First-principles data

Formula  Space group  Functional  Result  expt.
gallium phosphate  I-4, tetragonal  r2SCAN+rVV10  calculated direct band gap 5.85 eV  GaPO4 (P3121): band gap 7.1 eV
Sn2Ti2Cd3CaO12  P1, triclinic  HSEsol  calculated direct band gap 4.41 eV; mass per unit volume 6.66 g/cm^3; energy relative to competing phases 30 meV per atom  -
MgCu2GeO4  P2/m, monoclinic  DFT (PBEsol)  calculated direct band gap 1.04 eV  -
Li6TaSe4Br3  R3  HSE06 hybrid DFT  calculated direct band gap 3.68 eV  -
Li2Ag4Te3  P-3m1  r2SCAN+rVV10  calculated direct band gap 0.25 eV  -
GaInF6  Fm-3m, cubic  HSE06 hybrid DFT  calculated direct band gap 6.59 eV; calculated band gap in the presence of spin-orbit coupling 6.58 eV  -
BaCd4Se2S3  P-4m2  HSE06 hybrid DFT  calculated direct band gap 2.18 eV  -
Mn5Zn6Ge3N14  P1, triclinic  r2SCAN meta-GGA  calculated direct band gap 0.40 eV  -
AcP  Fm-3m  HSE06 hybrid DFT  calculated direct band gap 0.72 eV; mass per unit volume 6.88 g/cm^3; energy relative to competing phases -234 meV per atom  -
Li3Sc2Ni2Zn3Sb5  Imm2  HSE06 hybrid DFT  calculated direct band gap 0.54 eV  -
PdZnO3  R-3, rhombohedral  HSE06 hybrid DFT  calculated direct band gap 2.92 eV  -
SnIn2CdP4  I-4, tetragonal  r2SCAN meta-GGA  calculated direct band gap 0.77 eV  -
scandium arsenate  Cmmm, orthorhombic  r2SCAN meta-GGA  calculated direct band gap 1.51 eV  -
LuCa2O2N  I4/mmm, tetragonal  r2SCAN meta-GGA  calculated direct band gap 1.31 eV  -
lithium disilicate  P21/c, monoclinic  HSE06 hybrid DFT  calculated direct band gap 7.18 eV  -
CuAsS2  Pnma, orthorhombic  HSE06 hybrid DFT  calculated direct band gap 1.20 eV  -
6H-gallium arsenide  P63mc, hexagonal  HSE06 hybrid DFT  calculated direct band gap 1.45 eV; calculated band gap in the presence of spin-orbit coupling 1.33 eV  GaAs (phase not stated): band gap 1.43 eV (near room temperature); GaAs (sphalerite, F-43m): band gap 1.43 eV (at Γ)
strontium peroxide  Pa-3, cubic  HSE06 hybrid DFT  calculated direct band gap 5.18 eV  -
zinc-blende GaSb  F-43m  HSE06 hybrid DFT  calculated direct band gap 0.75 eV; calculated band gap in the presence of spin-orbit coupling 0.51 eV; mass per unit volume 5.50 g/cm^3; energy relative to competing phases -252 meV per atom  band gap 0.68 eV (zinc-blende, direct), band gap 0.68 eV (sphalerite, 298 K), density 5.619 g/cm³ (sphalerite)
rhombohedral silver bismuth selenide  -  HSE06 hybrid DFT  calculated direct band gap 1.45 eV; mass per unit volume 7.92 g/cm^3; energy relative to competing phases 4 meV per atom  AgBiSe2 (room-temperature phase, hexagonal, P-3m1): density 7.94 g/cm³ (298 K, X-ray)
α-magnesium sesquicarbide  -  HSE06 hybrid DFT  calculated direct band gap 3.51 eV  -
strontium tellurite  P21/c, monoclinic  HSE06 hybrid DFT  calculated direct band gap 4.82 eV; mass per unit volume 5.05 g/cm^3; energy relative to competing phases 31 meV per atom  SrTeO3 (phase not stated): density 4.82 g/cm³
ScYSi2O4N2  P-1, triclinic  HSE06 hybrid DFT  calculated direct band gap 5.80 eV; calculated band gap in the presence of spin-orbit coupling 5.80 eV  -
Na9Tl3Bi4  Pm-3m  HSE06 hybrid DFT  calculated direct band gap 0.42 eV  -